wurtz-kesterite Li2S4SnZn
functional: r2SCAN+rVV10
V/N: 21.1 Å³ per atom

S2Sn (Pc)
functional: HSE06+D3
V/N: 22.3 Å³ per atom

AsKS2 (C2/c)
functional: r2SCAN+rVV10
V/N: 27.5 Å³ per atom

ordered AgTa0.5Nb0.5O3 (P21/c)
functional: r²SCAN
V/N: 12.2 Å³ per atom

CInLu2 (P63/mmc)
functional: r²SCAN
V/N: 20.9 Å³ per atom

Na3Y2Co9O18 (C2/m)
functional: r²SCAN
V/N: 10.2 Å³ per atom

Cu2Sr (Imma)
functional: r²SCAN
V/N: 20.7 Å³ per atom

GeIr (Pnma)
functional: r²SCAN
V/N: 15.6 Å³ per atom
lab value: volume 15.37 Å³/atom (diffraction)

S2Si (P-4m2)
functional: r²SCAN
V/N: 22.3 Å³ per atom
lab value: S2Si (I-42d): volume 21.34 Å³/atom (diffraction)

NaSb3O4I2 (P1)
functional: r²SCAN
V/N: 23.1 Å³ per atom

CaNiSi2 (Cmcm)
functional: r2SCAN+rVV10
V/N: 16.5 Å³ per atom

Ag3Bi2LiNa2 (P6/mmm)
functional: r2SCAN+rVV10
V/N: 32.8 Å³ per atom

F6Li2Sn (P-31m)
functional: r2SCAN+rVV10
V/N: 10.4 Å³ per atom

B2BeNb2 (P4/mbm)
functional: r²SCAN
V/N: 11.0 Å³ per atom

LiS2Zr (P-3m1)
functional: GGA-PBEsol
V/N: 17.1 Å³ per atom

Cl2InNbO2 (Amm2)
functional: vdW-DF-cx
V/N: 21.2 Å³ per atom

layered α-AlLiO2
functional: HSE
V/N: 8.0 Å³ per atom
lab value: AlLiO2 (P41212): volume 10.52 Å³/atom (diffraction)

AlBi2CoO6 (R3)
functional: r2SCAN+U
V/N: 11.1 Å³ per atom

GeLaTc (P4/nmm)
functional: r²SCAN
V/N: 22.7 Å³ per atom

As6SnTc3 (Cmce)
functional: r2SCAN+rVV10
V/N: 17.1 Å³ per atom

Mg9AgSi5 (I-4)
functional: r²SCAN
V/N: 20.9 Å³ per atom

AgO3Ta (R-3c)
functional: HSE
V/N: 12.2 Å³ per atom
lab value: AgO3Ta (R3c): volume 12.10 Å³/atom (diffraction)

Li2O4W (P212121)
functional: r²SCAN
V/N: 10.2 Å³ per atom
lab value: Li2O4W (C2/c): volume 10.36 Å³/atom (diffraction)

LaBO3 (Pnma)
functional: r²SCAN
V/N: 12.4 Å³ per atom
lab value: volume 12.39 Å³/atom (296 K, diffraction)